Computed values

According to PBE, Ge11Si (P3m1, No. 156) has an elastic stiffness c44 of 37.80 GPa.
According to PBEsol, ordered Mg0.75Zn0.25O (R-3m, No. 166) has an atomic volume of 9.5 Å³ per atom.
At the PBEsol level, beta-Ti3Au (Pm-3n) (-2% biaxial strain in the (001) plane) shows a density of states within about 0.2 eV of the Fermi energy of 0.917 states/eV per atom, an E(ε) − E(0) of 14.10 meV atom⁻¹ and a half-trace of the in-plane stress tensor (compression negative) of -6.897 GPa.
At the rigid-ion Morse (force field) level, TiZrBa2O6 (P4/mmm, No. 123) (under biaxial strain of -0.75% in the (001) plane) shows an E(ε) − E(0) of 1.673 meV atom⁻¹ and a half-trace of the in-plane stress tensor (compression negative) of -2.637 GPa.
At the PET-MAD-S 1.6 (machine-learned potential) level, CsCl-type RhIn shows a polycrystalline P-wave velocity of 4.354 km s⁻¹, a v_t (polycrystal) of 2.133 km s⁻¹ and a Θ_D (elastic) of 280.2 K.
According to PBEsol, Be (P63/mmc) (+1.6% biaxial strain in the (0001) plane, other dimensions held) has a mean nearest-neighbour distance of 2.214 angstrom, a smallest first-neighbour distance of beryllium of 2.214 angstrom and a longest Be bond length in the first coordination shell of 2.295 angstrom.
According to HSE06, HfSe2 (P42/nmc) (at 1 GPa) has a calculated band-gap energy of 0.82 eV. Experimentally, HfSe2 (CdI2-type layered hexagonal, P-3m1) at ambient pressure has a band gap of 1.22 eV (single crystal, 300 K, optical absorption).
At the PBE level, BaTiO3 (Amm2) (+1.5% biaxial strain in the (001) plane) shows a calculated band-gap energy of 2.35 eV. Measurements on unstrained BaTiO3 (P4mm) find a band gap of 3.1 eV (single crystal).